HoSb2O4Cl (P4/mmm) by DFT-r2SCAN -> magnetic moment 0.5 μB/atom
Ca2Ag (I4/mcm) by DFT-r2SCAN -> lattice constant a 7.488 Å, lattice constant c 6.671 Å, density 3.338 g/cm³, mean distance to the nearest neighbour 3.226 Å, shortest distance from Ag to another atom 3.226 Å
Ni3AgSn2Sb (Cm) by DFT-PBEsol -> density of states within about 0.2 eV of the Fermi level 0.462 states/eV per atom, shear modulus (Hill average) 41.73 GPa, Young's modulus (Hill average) 111.8 GPa, Poisson's ratio (Hill average) 0.339, longitudinal speed of sound in a polycrystal 4.355 km/s, transverse speed of sound in a polycrystal 2.149 km/s
Rb2HgSnSe4 (I-42m), on the lattice of K2HgSnSe4 by DFT-r2SCAN -> elastic Debye temperature 177.9 K
NiAuCuIn (F-43m) by optB88-vdW -> density of states within about 0.4 eV of the Fermi level 0.434 states/eV per atom
Ti3Se4 (P63/m) by DFT-HSE06 -> calculated band gap 0.0 eV [expt.: Ti3Se4 (C2/m): band gap 0 eV (metallic, no gap)]
Ir3CuAl6 (P3m1), -2% biaxial strain in the (0001) plane by DFT-PBEsol -> volume 15 Å³/atom
Fe10SnSi (C2/m) by DFT-r2SCAN -> density of states within about 0.4 eV of the Fermi level 0.598 states/eV per atom, spin polarisation near the Fermi level -41.26 %, largest spin moment on one atom 2.757 μB
Ti3ZrO (Pm-3m) by DFT (LDA) -> Poisson's ratio (Hill average) 0.315, longitudinal speed of sound in a polycrystal 6.598 km/s, transverse speed of sound in a polycrystal 3.431 km/s, elastic Debye temperature 470.8 K
Ag2GeSiTe4 (Fmm2), +2% uniaxial strain along [001] by DFT-HSE06 -> calculated smallest direct gap 0.685 eV
rock-salt indium(III) phosphide by MACE-MPA-0 (machine-learned potential) -> longitudinal speed of sound in a polycrystal 4.763 km/s, transverse speed of sound in a polycrystal 2.526 km/s, elastic Debye temperature 304.2 K [expt.: InP (F-43m): longitudinal speed of sound 5.13 km/s; InP (zincblende, F-43m): transverse speed of sound 3.1 km/s (300 K), Debye temperature 321 K (0 K)]
C5H4N2Se2 (P21/m), +1% biaxial strain in the (010) plane by vdW-DF3-opt2 -> calculated band gap 0.0 eV
BaSr2Ag3O6 (C2/m) by DFT (LDA) -> volume 15 Å³/atom
ZrSe (P63/mmc) by SOGGA -> elastic Debye temperature 420.4 K
Sc3Zr3MnSb2 (P-62m) by DFT-PBEsol -> density of states within about 0.2 eV of the Fermi level 1.212 states/eV per atom, spin polarisation near the Fermi level 10.21 %, largest spin moment on one atom 0.801 μB
Fe5Pt4Ni (Pmmm) by DFT-PBEsol -> density of states within about 0.2 eV of the Fermi level 0.644 states/eV per atom, spin polarisation near the Fermi level -38.48 %, largest spin moment on one atom 2.856 μB
HfPtO4 (Cmmm), started as Cmmm by SevenNet-0+D3(BJ) (machine-learned potential) (remark: without LO-TO splitting) -> highest zone-center phonon 759 cm-1
CH4N2Se (P-421m), +1% biaxial strain in the (001) plane by HSE06+D3 -> calculated band gap 4.5 eV
Ga2AlB2N5 (Imm2), +5.4% shear strain between [010] and [001] by DFT (LDA) -> calculated band gap 2.9 eV
molybdenum trichloride (Pm-3m), at 1.5 GPa by MS-PBEl -> density of states within about 0.2 eV of the Fermi level 1.133 states/eV per atom, mean Fermi velocity 3.624 10⁵ m/s
Rh2ZnAuBi8 (I4/mmm) by DFT-PBEsol -> density 11.39 g/cm³, mean distance to the nearest neighbour 2.904 Å, lattice constant a 6.752 Å, lattice constant c 13.69 Å, mean distance from the Au site to its 8 nearest neighbours 2.989 Å
Bi4S3Te3 (Cm), -1.5% biaxial strain in the (0001) plane by r2SCAN+D3(BJ) -> volume 30 Å³/atom
Ni3Cu3Ga2 (Pmmm) by DFT-PBEsol -> density of states within about 0.2 eV of the Fermi level 0.348 states/eV per atom, shear modulus (Hill average) 76.36 GPa, Young's modulus (Hill average) 201.0 GPa, Poisson's ratio (Hill average) 0.316, longitudinal speed of sound in a polycrystal 5.550 km/s, transverse speed of sound in a polycrystal 2.880 km/s
Al2TiO5 (Pnnm), at 20 GPa by DFT-r2SCAN (remark: doubtful) -> hole mass (harmonic mean over directions) 2.932 m_e
Au4Ni2Li3 (C2/m) by PBEsol+DMFT -> calculated band gap 0.0 eV
Mn3Pt (Pm-3n), spins 120° order by BLYP -> density of states within about 0.2 eV of the Fermi level 1.586 states/eV per atom, largest spin moment on one atom 1.675 μB [expt.: Mn3Pt (phase not stated): ordered moment 3 μB (for Mn, triangular structure, neutron diffraction)]
Ag5Cu2Au (Pmm2) by DFT-r2SCAN -> density of states within about 0.4 eV of the Fermi level 0.265 states/eV per atom
Mg2CoPN4 (I-42m) by DFT-PBEsol -> largest spin moment on one atom 2.321 μB
RhCd3Cu4 (I4/mmm), on the lattice of RhAu3Cu4 by MACE-MPA-0 (machine-learned potential) -> shear modulus (Hill average) 42.69 GPa, Young's modulus (Hill average) 116.7 GPa, elastic constant C11 195.0 GPa, elastic constant C12 104.2 GPa, elastic constant C13 139.5 GPa, elastic constant C33 160.3 GPa
ZrSnSSe3, sheet, +2% uniaxial strain in its plane, at right angles to a shortest lattice vector, other dimensions held by DFT-PBEsol (remark: doubtful) -> work function 5.9 eV
BaSrCa2Sb2O (I4mm) by DFT-PBEsol -> hole mass (harmonic mean over directions) 0.185 m_e
Ba2Ca2AsBiS (I4mm), on the lattice of Ba2Ca2SbBiS by DFT-HSE06 -> calculated band gap 1.1 eV